First-principles data

NaKGeF6 in F-43m by DFT (PBE) => volume 15.8 Å³ per atom
PbGe2SiTe5 in Cm by MACE-MPA-0 (machine-learned potential) => volume 31.3 Å³ per atom
WRuP2I2 in P-6m2 by rev-vdW-DF2 => volume 20.4 Å³ per atom
InGaTeSe in P2/m, -1.6% uniaxial deformation along [001] by DFT (PBE) => volume 26.4 Å³ per atom
Ca2AlTaO6 in P4/mmm by vdW-DF-cx => volume 11.6 Å³ per atom
ordered LiMg0.5Hg0.5 in Fm-3m by DFT (PBEsol) => volume 16.6 Å³ per atom
Al4NSb3 in P-4m2 by DFT-LDA => volume 22.3 Å³ per atom
ordered Zr0.25Hf0.75O2 in Cmmm by r2SCAN meta-GGA => volume 12.6 Å³ per atom
MnFeNi2 in Cmmm, ε_biax = +2.4% in the (100) plane by PET-OMat-S (machine-learned potential) => volume 11.9 Å³ per atom
Mn in Im-3m by r2SCAN meta-GGA (remark: not the ground state) => volume 10.8 Å³ per atom [measured: Mn (I-43m): volume 12.20 Å³/atom (diffraction)]
Ni2OSe in R-3m by DFT (PBEsol) => volume 11.4 Å³ per atom
GdNi5 in P6/mmm, +3% uniaxial deformation along [11-20] by MACE-MPA-0 (machine-learned potential) => volume 13.9 Å³ per atom [measured: unstrained GdNi5 (P6/mmm): volume 13.76 Å³/atom (diffraction)]
HfTi5N6 in P-1, ε_biax = -1.2% in the (100) plane by r2SCAN meta-GGA => volume 9.7 Å³ per atom
tetragonal GeO2, ε_biax = +0.5% in the (001) plane by PET-OMat-S (machine-learned potential) => volume 9.8 Å³ per atom [measured: unstrained GeO2 (P42/mnm): volume 9.21 Å³/atom (diffraction)]
Ta2Nb3C5 in R-3m by DFT (PBE) => volume 11.2 Å³ per atom
TiSi in R-3m by r2SCAN meta-GGA => volume 14.9 Å³ per atom
FePt2Ni in P4/mmm, at 3 gigapascals by SevenNet-l3i5 (machine-learned potential) => volume 13.6 Å³ per atom
NbPdGe in P4/nmm by PET-OMat-S (machine-learned potential) => volume 17.1 Å³ per atom
Tl2Mn4O9 in C2/m by PBE+U => volume 13.5 Å³ per atom
La-123 (LaBa2Cu3O7) by MACE-MPA-0 (machine-learned potential) => volume 14.3 Å³ per atom
W3TiSe5Te3 in Pm by PBE+D3(BJ) => volume 21.6 Å³ per atom
TaSbO5 in Amm2 by SevenNet-0 (machine-learned potential) => volume 14.2 Å³ per atom
W2Sn3S5Se5 in P3m1 by DFT-LDA => volume 21.2 Å³ per atom
Pr2Mn3C6 in Cmmm by DFT (PBE) => volume 10.9 Å³ per atom
Ti3AlN in Pm-3m by r2SCAN meta-GGA => volume 14.0 Å³ per atom
BiSb5Te6 in P3m1, ε_biax = +0.8% in the (0001) plane by PBE+D3(BJ) => volume 31.7 Å³ per atom
VTaO4 in P-4m2 by CHGNet 0.3.0 (machine-learned potential) => volume 10.5 Å³ per atom
ZrTiVN in P-6m2, ε_biax = -1% in the (0001) plane by PET-OMAD-S (machine-learned potential) => volume 13.8 Å³ per atom
Ta6CN2 in P312, +1.6% biaxial strain in the (10-10) plane by PET-OMAD-S (machine-learned potential) => volume 13.5 Å³ per atom
Sr2Mn2O5 in P4/mmm, spins antiparallel between neighbouring (100) planes by DFT (PBEsol) => volume 12.0 Å³ per atom [measured: Sr2Mn2O5 (Pbam): volume 12.58 Å³/atom (diffraction)]
In3Sb in Pmm2, ε_biax = -1.2% in the (100) plane by PET-OMAD-S (machine-learned potential) (remark: doubtful: it relaxed to a cell whose proportions differ from the given one's by over 8%) => volume 25.9 Å³ per atom
AgInTe2 in R3m, ε_biax = +1.6% in the (11-20) plane by PET-MAD-S 1.6 (machine-learned potential) => volume 34.7 Å³ per atom [measured: unstrained AgInTe2 (I-42d): volume 33.02 Å³/atom (diffraction)]